First-principles data

Al$_{4}$Fe$_{3}$Mn$_{2}$ in P$\bar{3}$m1, double counting: fixed, kelvin: 600, wavelength: 633
functional: r2SCAN+DMFT at 600 K with a fixed double counting
paramagnetic gap from the DMFT optics calculation: 0.0 eV
DMFT reflectance at 633 nm: 51 %
DMFT absorption coefficient at 633 nm: 58.3 per μm
∫σ$_{DMFT}$(ω)dω/∫σ$_{band}$(ω)dω for ħω below 0.5 eV: 73 %
solar absorptance α$_{s}$ of the smooth metallic surface (DMFT): 45 %
daylight transmittance of a 10 nm film of the metal from dynamical mean-field theory: 30 %

Fe$_{8}$GaHf$_{3}$ in P3m1, double counting: fixed, bands: r2scan, kelvin: 600, wavelength: 5000
functional: r2SCAN+DMFT at 600 K with a fixed double counting
paramagnetic gap from the DMFT optics calculation: 0.0 eV
DMFT reflectance at 5000 nm: 83 %
DMFT absorption coefficient at 5000 nm: 27.0 per μm
∫σ$_{DMFT}$(ω)dω/∫σ$_{band}$(ω)dω for ħω below 0.5 eV: 93 %
solar absorptance α$_{s}$ of a planar surface (DMFT): 36.3 %
daylight transmittance of a 10 nm film of the metal from dynamical mean-field theory: 18 %

B2 CoFe, j: 1.1, double counting: fixed, bands: r2scan, kelvin: 600, wavelength: 5000
functional: r2SCAN+DMFT at 600 K with J = 1.1 eV and a fixed double counting
paramagnetic gap from the DMFT optics calculation: 0.0 eV
DMFT reflectance at 5000 nm: 83 %
DMFT absorption coefficient at 5000 nm: 27.5 per μm
∫σ$_{DMFT}$(ω)dω/∫σ$_{band}$(ω)dω for ħω below 0.5 eV: 41 %
solar absorptance α$_{s}$ of the smooth metallic surface (DMFT): 29 %
daylight transmittance of a 10 nm film of the metal from dynamical mean-field theory: 20 %
experiment: CoFe (phase not stated): band gap = 0 eV (metallic, no gap)

O$_{2}$V(B) in C2/m, double counting: fixed, bands: r2scan, kelvin: 600, wavelength: 633
functional: r2SCAN+DMFT at 600 K with no U on the anions and a fixed double counting
paramagnetic gap from the DMFT optics calculation: 0.0 eV
DMFT reflectance at 633 nm: 15 %
DMFT absorption coefficient at 633 nm: 13.5 per μm
∫σ$_{DMFT}$(ω)dω/∫σ$_{band}$(ω)dω for ħω below 0.5 eV: 49 %
solar absorptance α$_{s}$ of the smooth metallic surface (DMFT): 75 %
daylight transmittance of a 10 nm film of the metal from dynamical mean-field theory: 78 %
experiment: VO2 (C2/m): band gap = 0.6 eV (give or take 0.1, in a phase that strain holds, at an unstated temperature, by infrared spectroscopy and ellipsometry, on a twinned crystal)

Fe$_{11}$O$_{12}$ in P$\bar{1}$, double counting: fixed, bands: pbesol, kelvin: 600, wavelength: 633
functional: PBEsol+DMFT at 600 K with no U on the anions and a fixed double counting
remark: as a metal, which may be false
paramagnetic gap from the DMFT optics calculation: 0.0 eV
DMFT reflectance at 633 nm: 25 %
∫σ$_{DMFT}$(ω)dω/∫σ$_{band}$(ω)dω for ħω below 0.5 eV: 11 %
solar absorptance α$_{s}$ of the smooth metallic surface (DMFT): 73 %
daylight transmittance of a 10 nm film of the metal from dynamical mean-field theory: 60 %